Calculated properties

compound & space group & case & experiment & theory & result \\
\hline
K$_2$ZnBr$_4$ & P2$_1$/m, #11 & - & volume 33.26 Å³/atom (291 K, diffraction) & r²SCAN+rVV10 & volume 31.9 Å³/atom \\
ordered W$_{0.875}$Mo$_{0.125}$ & P4/mmm, #123 & - & - & r2SCAN & ΔH$_f$ 0.00 eV atom⁻¹ \\
Tl$_3$VSe$_2$S$_2$ & Fmm2, #42 & - & - & r²SCAN+rVV10 & static relative permittivity ε$_r$ screening a point charge 20.4 \\
Ti2ZnAl & P4/mmm & (110) surface & - & r2SCAN & γ$_{surf}$ 1.75 J m-2 \\
ScRuGa$_2$ & P2$_1$/m, #11 & - & - & r2SCAN & calculated density 7.24 g/cc; E$_{compound}$ − E$_{competing}$ phases 22 meV per atom; cohesive energy E$_c$ 4.61 eV atom⁻¹; Fermi-level density of states 0.42 per eV per atom \\
Zn5In2Te8 & I-4m2 & - & - & r²SCAN+rVV10 & modulus of rigidity (G) 21 GPa; Young modulus 54 GPa \\
LiMgN & Pnma & (011) surface & - & r2SCAN & IP 3.31 eV \\
Sc$_2$Zr$_3$Ge$_4$(010) surface & Pnma, #62 & slab: large & - & BEEF-vdW, on RPBE's structures & adsorption energy ΔE$_{ads}$ of CO calculated with the BEEF-vdW functional -1.57 eV \\